DFT results

Within r2SCAN, ordered Hf1.5Zr0.5InC in P-3m1, no. 164 (P-3m1 order with 17% unlike pairs) is found to have an atomic volume of 17.7 Å³/atom.
Within r²SCAN+D3(BJ), C5H5NTe3 in P-1, no. 2 (-1.2% biaxial strain in the (001) plane) is found to have an atomic volume of 14.7 Å³/atom.
Zn2LaGeC in Cmcm, no. 63 was studied in r2SCAN, where its atomic volume equals 17.5 Å³/atom.
InHOSe in P21/m was studied in PBEsol, where its atomic volume equals 16.8 Å³/atom.
CuMn3 in Pmmn, no. 59 (-2.25% uniaxial strain along [001]) was studied in MACE-MPA-0 (machine-learned potential), where its atomic volume equals 11.8 Å³/atom.
Hf2NbAl in Cmcm (-2% uniaxial strain along [001]) was studied in MACE-MPA-0 (machine-learned potential), where its atomic volume equals 18.9 Å³/atom.
CaAg2SiS4 in Pmn2_1, no. 31 was studied in PET-OMAD-S (machine-learned potential), where its atomic volume equals 22.3 Å³/atom.
Within PET-OMAD-S+D3(BJ) (machine-learned potential), Xe in Fm-3m is found to have an atomic volume of 55.1 Å³/atom.
HfSi3O8 in C2/m was studied in r2SCAN, where its atomic volume equals 8.9 Å³/atom.
Sc2Si4O11 in P-1, no. 2 (-1.6% uniaxial strain along [100]) was studied in r²SCAN+D3(BJ), where its atomic volume equals 14.2 Å³/atom.
C54 Al2Ru was studied in AM05, where its atomic volume equals 13.7 Å³/atom.
Within r2SCAN, NaGeP in R3m, no. 160 is found to have an atomic volume of 21.6 Å³/atom.
Within PBEsol, Pb4Sn3Te7 in R3m (-2.4% biaxial strain in the (0001) plane) is found to have an atomic volume of 31.7 Å³/atom.
B4NP2As in Pmm2, no. 25 was studied in vdW-DF3-opt2, where its atomic volume equals 14.6 Å³/atom.
Within r²SCAN+D3(BJ), CH3SiNO in Pnma (at 6 GPa) is found to have an atomic volume of 9.3 Å³/atom.
Within r2SCAN, Sn2BO3Br in P321 is found to have an atomic volume of 19.5 Å³/atom.
Within HSE06, Hf3Y4 in I4/mmm, no. 139 (+3% biaxial strain in the (001) plane) is found to have an atomic volume of 29.1 Å³/atom.
Pb2CaSe3 in I4/mmm, no. 139 was studied in r2SCAN, where its atomic volume equals 28.6 Å³/atom.
Within PET-OMat-S (machine-learned potential), CsMnCl3 in Pm-3m is found to have an atomic volume of 27.4 Å³/atom. In experiments on CsMnCl3 (R3m), the volume is 28.11 Å³/atom (diffraction).
InIrZrMg in F-43m, no. 216 was studied in r2SCAN, where its atomic volume equals 17.9 Å³/atom.
BaKP in F-43m, no. 216 was studied in PET-MAD-S 1.6+D3(BJ) (machine-learned potential), where its atomic volume equals 36.0 Å³/atom.
Zn3Au5 in P4/mmm, no. 123 was studied in HSE06, where its atomic volume equals 16.3 Å³/atom.
Within r2SCAN, Sc5Sb4Se in I4/m, no. 87 is found to have an atomic volume of 24.5 Å³/atom.
HfSc2SrO6 in P4/mmm, no. 123 was studied in MACE-MPA-0+D3(BJ) (machine-learned potential), where its atomic volume equals 12.7 Å³/atom.
BiAs2Te3 in P-3m1, no. 164 was studied in PET-MAD-S 1.6+D3(BJ) (machine-learned potential), where its atomic volume equals 29.3 Å³/atom.
CdMnSrP in P4/nmm, no. 129 was studied in r2SCAN, where its atomic volume equals 24.4 Å³/atom.
MgAg3 in Pmmn was studied in r2SCAN, where its atomic volume equals 17.4 Å³/atom. When MgAg3 (Pm-3m) is measured, the volume is 17.34 Å³/atom (diffraction).
Within r2SCAN, AlNi12Si3 in P4/mmm, no. 123 (+3% uniaxial strain along [001]) is found to have an atomic volume of 10.6 Å³/atom.
Within GFN1-xTB (tight binding), ordered In0.25Ga0.75N in R3m, no. 160 is found to have an atomic volume of 13.9 Å³/atom.
Within HISS, Ta5Ag in C2/m is found to have an atomic volume of 18.0 Å³/atom.
Within r2SCAN, Al3Tl2In2Sb7 in R3m, no. 160 is found to have an atomic volume of 33.3 Å³/atom.
Al6Te2Se3S in P3m1, no. 156 was studied in r²SCAN+D3(BJ), where its atomic volume equals 26.3 Å³/atom.